Task: estimate the HSE06 hybrid DFT result for an iodine-for-selenium substitution (I_Se) in triclinic Mo₂SSeTe₂ (P1) (1/6 substitution) (remark: doubtful: it includes the strain energy of another functional's geometry).
Answer: substitution energy 2.06 eV

Q: What does GW (G₀W₀@r2SCAN) give for an oxygen-for-nitrogen substitution (O_N) (site 2 of 3) in orthorhombic CrMg₃N₄ (Pmn2₁) (1/16 substitution)?
A: The calculated gap between filled and empty levels is 1.471 eV.

Task: estimate the HSE06+D3 result for CdBr2 (R-3m) (remark: doubtful).
Answer: hole mass (harmonic mean over directions) 1.224 m_e

Q: What does HSE06 hybrid DFT give for the (001) surface of PdAu4Ag4 (I4/mmm) (6.0 Å film)?
A: The calculated band gap is 0.00 eV.

Q: What does HSE06 hybrid DFT give for the (001) face of orthorhombic InNbTi₂ (Cmcm) (film thickness 9.4 Å)?
A: The calculated band gap is 0.00 eV.

Task: estimate the OFR2 result for a neutral O interstitial in SrZr2Pt2 (I4/mmm) (25-atom cell).
Answer: density of states within about 0.4 eV of the Fermi level 0.565 states/eV per atom

Q: What does MS-PBEl give for a neutral magnesium antisite on the zirconium site (Mg_Zr) in cubic ZrMg₂O₄ (Fd-3m) (28-atom supercell, elemental reference states) (remark: doubtful: it includes the strain energy of another functional's geometry)?
A: The formation energy is 7.32 eV.

Task: estimate the HSE06 hybrid DFT result for KNa7O4 (P3m1) (remark: doubtful).
Answer: hole mass (harmonic mean over directions) 1.921 m_e

Task: estimate the HSE06 hybrid DFT result for the (110) face of orthorhombic LuYS₃ (Cmcm) (film thickness 3.6 Å).
Answer: calculated smallest direct gap 1.855 eV

Task: estimate the SCAN result for a neutral silicon interstitial (Siᵢ) in monoclinic SnMg₄SiO₈ (C2/m) (calculated in a cell of 28 atoms) (remark: doubtful).
Answer: calculated widest gap near the Fermi level 1.653 eV

Task: estimate the r2SCAN+D3(BJ) result for an antimony-for-selenium substitution (Sb_Se) (site 2 of 4) in monoclinic SiSe₂ (P2₁/c) (1/16 substitution).
Answer: net spin moment of the cell 1 μB and largest spin moment on one atom 0.331 μB

Task: estimate the MACE-MPA-0 (machine-learned potential) result for a neutral carbon monovacancy (V_C) in rhombohedral CsCO₃ (R-3c) (40-atom supercell, elemental reference states) (remark: doubtful: it relaxed to a cell whose proportions differ from the given one's by over 8%).
Answer: formation energy 6.70 eV

Task: estimate the DFT (PBEsol) result for hexagonal GaHf₄AsN₂ (P-6m2).
Answer: formation energy -1.29 eV per atom

Task: estimate the r2SCAN meta-GGA result for Cr substituting for Nb (4-fold site) in Nb5Si3 (Fmmm) (1 in 20).
Answer: substitution energy 0.84 eV

Task: estimate the r2SCAN meta-GGA result for rhombohedral Sr₂AsCl (R-3m).
Answer: mean electron effective mass 0.46 electron masses

Task: estimate the r2SCAN meta-GGA result for a tungsten-for-tantalum substitution (W_Ta) (site 1 of 3) in trigonal Nb₂Ta₃TiC₃ (P3m1) (1/12 substitution).
Answer: density of states within about 0.4 eV of the Fermi level 0.425 states/eV per atom

Task: estimate the DFT-LDA result for a two-dimensional structure of monoclinic Ti₂STe₃ (Pm) (number of layers: 2) (remark: doubtful).
Answer: work function 5.22 eV

Task: estimate the PET-OMat-S (machine-learned potential) result for monoclinic Cu₂Sr₃Ba (C2/m).
Answer: formation energy -0.06 eV per atom

Q: What does r2SCAN meta-GGA give for the (100) surface of Ta2Pt (I4/mcm) (12.7 Å film)?
A: The mean distance to the nearest neighbour is 2.644 Å, the distance between the film's outermost nuclei is 10.88 Å and the shortest distance between two atoms is 2.583 Å.

In experiments on undoped ZnPS3 (C2/m), the band gap is 3.4 eV.
Q: What does DD-r2SCANH give for an oxygen-for-sulfur substitution (O_S) in rhombohedral ZnPS₃ (R-3) (1/24 substitution)?
A: The calculated widest gap near the Fermi level is 3.647 eV and the calculated gap between filled and empty levels is 3.647 eV.

Task: estimate the HSE06+D3 result for a two-dimensional structure of triclinic GaSe₂ (P-1) (number of layers: 4).
Answer: mean distance to the nearest neighbour 2.378 Å, height between the outermost atoms 19.05 Å and mean spacing of the layers 5.374 Å

Q: What does DFT-LDA give for the (11-20) face of trigonal SnPbMgSe₃ (P3m1) (film thickness 8.3 Å) (remark: doubtful: it includes the strain energy of another functional's geometry)?
A: The surface energy is 0.55 J/m².

Q: What does r2SCAN+rVV10 give for orthorhombic Sn₇CdO₈ (Pmm2)?
A: The density of states within about 0.4 eV of the Fermi level is 0.096 states/eV per atom.

Task: estimate the HISS result for the (110) face of tetragonal GaPt₈ (I4/mmm) (film thickness 11.7 Å).
Answer: density of states within about 0.2 eV of the Fermi level 0.655 states/eV per atom

Q: What does PBEsol+DMFT give for the (11-20) face of trigonal NiCo₂Ru₃ (P3m1) (film thickness 3.9 Å)?
A: The largest lasting moment of a d shell in the paramagnet is 1.488 μB, the largest instantaneous moment of a d shell is 1.835 μB and the mass enhancement of the quasiparticles is 3.198.

Q: What does optB88-vdW give for the (010) face of orthorhombic Ga₃PAs₂ (Cmc2₁) (film thickness 10.2 Å) (remark: doubtful: it includes the strain energy of another functional's geometry)?
A: The surface energy is 0.64 J/m².

Task: estimate the r2SCAN+D3(BJ)-ATM result for a chlorine-for-carbon substitution (Cl_C) (site 1 of 3) in 6H-SiC (P6₃mc) (1/24 substitution).
Answer: calculated gap between filled and empty levels 0.000 eV

Task: estimate the r2SCAN meta-GGA result for the (11-20) surface of Sr2Ca4La (P3m1) (3.9 Å film).
Answer: mean distance to the nearest neighbour 3.853 Å, distance between the film's outermost nuclei 2.501 Å and shortest distance between two atoms 3.621 Å

Q: What does MACE-MPA-0 (machine-learned potential) give for an erbium-for-titanium substitution (Er_Ti) (6-fold site) in TiO₂(B) (1/12 substitution)?
A: The substitution energy is -0.04 eV.

Q: What does vdW-DF-cx give for the (110) surface of Sc2TiZn3 (P4/mmm) (9.1 Å film) (remark: doubtful: it includes the strain energy of another functional's geometry)?
A: The surface energy is 1.70 J/m².

Task: estimate the HSE06 hybrid DFT result for orthorhombic AgIr₃Sr₂Ge₄ (C222).
Answer: density of states within about 0.4 eV of the Fermi level 0.491 states/eV per atom

Q: What does DFT-LDA give for OsFeP2 (Pmc21)?
A: The calculated band gap is 0.00 eV.